Computed values

Crystal	Symmetry	System	Functional	Average volume per atom [Å³/atom]	experiment
cubic BaFeO3	-	+2.4% [111] uniaxial strain	GGA-PBEsol	12.1	unstrained BaFeO3 (R3m): volume = 13.08 Å³/atom (293 K, diffraction)
Sr4Pd2Au	R-3m	R-3m configuration, 50% heteroatomic pairs	PET-OMat-S (machine-learned potential)	31.1	-
CoAg4Cu3	P3m1	(10-10)-plane biaxial strain: +1.5%	MACE-MPA-0 (machine-learned potential)	15.4	-
YCo2As2	I4/mmm	-	HSE06 hybrid DFT	15.6	-